1. ZrTiSi2O8 [I-4m2]: WC calculated bandgap 2.62 eV
2. BeCdSe$_{2}$ [C2, #5]: PBEsol calculated bandgap 1.48 eV
3. LaGa$_{6}$Al [P4/mmm, #123]: WC calculated bandgap 0.00 eV
4. Ga$_{4}$PAs$_{2}$Sb [P$\bar{4}$2m, #111]: r2SCAN0 calculated bandgap 1.74 eV
5. 4H-silicon carbide [P6$_{3}$mc, #186], at 10 GPa: mBJ calculated bandgap 3.19 eV [observed: SiC (4H, P63mc) at ambient pressure: band gap 3.2 eV (scanning tunnelling spectroscopy)]
6. copper germanide [P6$_{3}$/mmc, #194]: HSE06 calculated bandgap 0.00 eV
7. Cd$_{4}$SnTe$_{5}$ [Immm, #71]: HSE06 calculated bandgap 0.00 eV
8. Fe$_{2}$Pd$_{2}$Al [R$\bar{3}$m, #166]: HISS calculated bandgap 0.00 eV
9. La$_{2}$Rh$_{4}$ZnGe$_{3}$ [P$\bar{4}$m2, #115]: HSEsol calculated bandgap 0.00 eV
10. LaAgSi [I41md]: AM05 calculated bandgap 0.00 eV
11. ScCdPd$_{4}$ [F$\bar{4}$3m, #216], on the lattice of ScCdNi4: PBEsol+DMFT calculated bandgap 0.00 eV
12. YTl$_{2}$BiSe$_{3}$S [Pm, #6]: r²SCAN calculated bandgap 0.91 eV
13. BaAg$_{2}$SiSe$_{4}$ [I$\bar{4}$2m, #121], +0.5% biaxial strain in the (001) plane: HISS calculated bandgap 1.66 eV [observed: unstrained BaAg2SiSe4 (tetragonal, I-42m): band gap 1.83 eV]
14. Ag$_{2}$In$_{2}$S$_{3}$Se [C2, #5]: r2SCANh calculated bandgap 1.34 eV
15. Nb3Ru4Al [Cmmm]: AM05 calculated bandgap 0.00 eV
16. Mg2CdO3 [Cmcm], on the lattice of Mg2ZnO3: N12-SX calculated bandgap 2.98 eV
17. SrMgAg$_{2}$In$_{2}$ [P$\bar{3}$m1, #164]: WC calculated bandgap 0.00 eV
18. Hf$_{2}$NbAl [P4/mmm, #123]: HISS calculated bandgap 0.00 eV
19. delafossite cuprous aluminate [R$\bar{3}$m, #166], +0.8% uniaxial strain along [11-20]: TASK calculated bandgap 2.72 eV
20. Lu$_{2}$ZnTiO$_{6}$ [R$\bar{3}$, #148], on the lattice of La2ZnTiO6: r2SCAN+D3(BJ)-ATM calculated bandgap 3.47 eV
21. PbFBr [P2$_{1}$/m, #11]: HSE06 calculated bandgap 3.82 eV
22. BSiSbN4 [R3]: HSE06 calculated bandgap 4.06 eV
23. PbSnSSe [P2/m, #10]: LDA calculated bandgap 0.00 eV
24. Ga$_{2}$AlAsBi$_{2}$ [P3m1, #156], on the lattice of Ga2AlAsSb2: PBEsol calculated bandgap 0.00 eV
25. ZnGa$_{3}$Y$_{4}$ [Imm2, #44]: HSEsol calculated bandgap 0.00 eV
26. In$_{6}$WO$_{12}$ [R$\bar{3}$, #148], +3% biaxial strain in the (0001) plane: OFR2 calculated bandgap 1.87 eV
27. NaCdSb [P4/nmm], on the lattice of NaMgSb: r2SCAN+rVV10 calculated bandgap 0.40 eV
28. SrZn2In [F-43m], on the lattice of SrMg2In: PBEsol calculated bandgap 0.00 eV
29. TiWRu$_{4}$Al$_{2}$ [P4/mmm, #123]: optB88-vdW calculated bandgap 0.00 eV
30. ordered Sn$_{0.25}$Si$_{0.25}$Ge$_{0.5}$ [Fmm2, #42], +1.5% biaxial strain in the (010) plane: r²SCAN calculated bandgap 0.00 eV
31. Cs2Li2SSe [P4mm]: CAM-B3LYP calculated bandgap 6.17 eV
32. YPd$_{5}$Sb [P4/mmm, #123]: HSE06 calculated bandgap 0.00 eV